Compound, Space group, Case, experiment, Method, Remark, Result
MgGa2Se3Te, "P1, triclinic", "P1-ordered, unlike-pair fraction 42%", -, PET-OMat-S (machine-learned potential), -, arithmetic mean of the Voigt and Reuss shear moduli 17.02 GPa; aggregate Young's modulus Y (VRH) 42.87 GPa; max. Γ phonon freq. (computed cell) 272.5 1/cm; total energy with respect to the P1 configuration with 50% unlike-atom pairs 3.533 meV atom⁻¹; Hill-averaged Poisson ratio 0.260; isotropic aggregate VP 3.433 km/s
Fe4CoMn3, P4/mmm, -, -, PET-OMat-S (machine-learned potential), -, lowest zone-center optical phonon frequency (negative if imaginary) 87.16 1/cm
SrHgGeSe4, "Ama2, orthorhombic", -, band gap 2.42 eV (powder), PBEsol, -, computed min. direct gap 1.098 eV
Ag3Cu3Pt, "Cmcm, orthorhombic", +0.5% isotropic strain within the (100) plane, -, optPBE-vdW, -, D(E) averaged from about 0.4 eV below to about 0.4 eV above EF 0.310 states/eV per atom; strain energy 0.370 meV atom⁻¹; avg. in-plane stress (+ = tension) 0.726 GPa
Sr2InAg4Ga3, P-4m2, -, -, PBEsol, doubtful, optical reflectivity at a wavelength of 589 nm 77.54 %; extinction coefficient k at 589 nm 3.984
anti-CdI2-type dititanium oxide, "P-3m1, trigonal", -, -, PBEsol, -, D(E) averaged from about 0.2 eV below to about 0.2 eV above EF 0.363 states/eV per atom; ⟨vF⟩ 3.697 10⁵ m/s
CsPbI3, Cmcm, -0.8% biaxial strain in the (001) plane, -, r2SCAN, -, median energy of optical transitions 5.092 eV; strain energy 0.469 meV atom⁻¹; avg. in-plane stress (+ = tension) -0.184 GPa
TiIr2Ga, "I4/mmm, tetragonal", -, -, PBEsol+DMFT, -, largest persistent d-electron local moment in the paramagnet 0.055 μ_B; largest instantaneous d-shell moment m_inst 1.503 μ_B; mass enhancement factor 1.042